DFT results

PBE predicts that cubic potassium hexachlorotellurate (under 1 GPa pressure) has a theoretical Eg (direct) of 2.708 eV.
GW (G0W0 from PBEsol) gives ZrSiC2 (P63mc) (-2.25% uniaxial strain along [0001]) a theoretical Eg (direct) of 1.233 eV.
PBEsol gives cubic cadmium zinc gallium oxide CdZnGa₄O₈ (F4̄3m) (lattice fixed to that of CdZnIn₄O₈) a theoretical Eg (direct) of 1.023 eV.
revPBE+D3(BJ) predicts that rock-salt aluminum nitride has a theoretical Eg (direct) of 6.181 eV. When AlN (F-43m) is measured, the smallest direct gap is 5.93 eV (film, spectroscopic ellipsometry).
PBEsol predicts that tetragonal NaTaO₂S (P4/mmm) has a theoretical Eg (direct) of 1.379 eV.
HSE06@PBE predicts that 1T-tin diselenide has a theoretical Eg (direct) of 1.462 eV. Measurements on it find a smallest direct gap of 1.62 eV (CdI2 type (C6), direct transition, optical absorption).
r2SCAN0 gives orthorhombic Ta₂O₅ (tantalum pentoxide) (Pbam) a theoretical Eg (direct) of 5.448 eV. As measured, Ta2O5 (Amm2) has a band gap of 4.0 eV (powder, diffuse reflectance).
PBEsol gives cubic cesium rubidium platinum iodide CsRbPtI₆ (F4̄3m) (-1.6% equibiaxial strain in (111)) a theoretical Eg (direct) of 0.269 eV.
HSE06 predicts that TiGe (F-43m) (on the lattice of SnGe) has a theoretical Eg (direct) of 0.909 eV.
HSE06@PBE predicts that orthorhombic InS (indium monosulfide) (Pnnm) has a theoretical Eg (direct) of 2.372 eV. In the lab, InS (Pnnm) shows a smallest direct gap of 2.44 eV (single crystal, 300 K, optical measurements).
HSEsol predicts that cubic GeC₇ (P4̄3m) has a theoretical Eg (direct) of 3.443 eV.
PBE predicts that calcite-type scandium borate has a theoretical Eg (direct) of 4.135 eV.
HSE06 predicts that rhombohedral MgSnSSe (R3m) has a theoretical Eg (direct) of 1.150 eV.
LDA predicts that a two-dimensional crystal of BiSbSeTe₂ (in-plane strain: +4%, biaxial) has a theoretical Eg (direct) of 0.895 eV.
optB88-vdW predicts that orthorhombic LiTaO₃ (lithium tantalate) (Cmcm) (-3% equibiaxial strain in (100)) has a theoretical Eg (direct) of 3.718 eV. Measurements on unstrained LiTaO3 (R3c) find a smallest direct gap of 4.9 eV (298 K).
HSEsol gives wurtzite magnesium telluride a theoretical Eg (direct) of 3.170 eV. Experimentally, it has a band gap of 3.49 eV (β, wurtzite, direct).